Computed values

- reidite (zirconium silicate) in I4₁/a, tetragonal, under 5 GPa: PBEsol (remark: without LO-TO splitting) highest Γ-point phonon frequency 891 cm-1 [experimental value: ZrSiO4 (I41/a) at ambient pressure: highest zone-centre phonon = 887 cm⁻¹ (298 K, Raman)]
- Al₂ZnMo in I4̄m2, tetragonal: PBEsol+DMFT computed energy gap 0.00 eV